Computed values

TaNi$_{5}$PdAl in P4/mmm
functional: DFT (PBEsol)
mean atomic volume: 12 Å³ per atom

AgAuAl in Fmm2
functional: GAM
remark: doubtful: it relaxed to a cell whose proportions differ from the given one's by over 8%
mean atomic volume: 17 Å³ per atom

In$_{3}$AsSSe$_{2}$ in Pmn2$_{1}$
functional: hybrid DFT (HSE06)
mean atomic volume: 30 Å³ per atom

Zr5Sc3Fe2Co6 in C2
functional: DFT (r2SCAN)
mean atomic volume: 16 Å³ per atom

Pd$_{3}$Sn in I4/mmm
functional: DFT (PBEsol)
mean atomic volume: 16 Å³ per atom
measured: Pd3Sn (Pm-3m): volume = 15.71 Å³/atom (diffraction)

ScCo4Sn2Ge4 in I-42m
functional: r2SCAN+rVV10
mean atomic volume: 16 Å³ per atom

Ru$_{3}$RhAl$_{4}$ in I4/mmm
functional: DFT (PBEsol)
mean atomic volume: 13 Å³ per atom

Cu2ZnBr4 in P-42m
functional: GFN1-xTB (tight binding)
mean atomic volume: 27 Å³ per atom

Ca2Cu3Zn in P63/mmc
functional: MACE-MPA-0 (machine-learned potential)
mean atomic volume: 18 Å³ per atom

NiAg$_{7}$Al$_{8}$ in Pm$\bar{3}$m
functional: HSE03
mean atomic volume: 16 Å³ per atom

ordered Mg$_{0.75}$Zn$_{0.25}$Au in P4/mmm
functional: DFT (PBEsol)
mean atomic volume: 17 Å³ per atom

ordered Ta$_{0.5}$Nb$_{0.5}$As$_{0.25}$P$_{1.75}$ in P1
functional: DFT (r2SCAN)
mean atomic volume: 16 Å³ per atom

NbSe$_{2}$H in R3m
functional: optB88-vdW
mean atomic volume: 17 Å³ per atom

Mg$_{2}$Sn$_{2}$GeO$_{8}$ in C2/m
functional: hybrid DFT (HSE06)
mean atomic volume: 12 Å³ per atom

VHf$_{2}$NbC$_{4}$ in C2/m
functional: DFT (PBEsol)
mean atomic volume: 11 Å³ per atom

ScAgTe2 in P-3m1
functional: DFT (PBEsol)
mean atomic volume: 25 Å³ per atom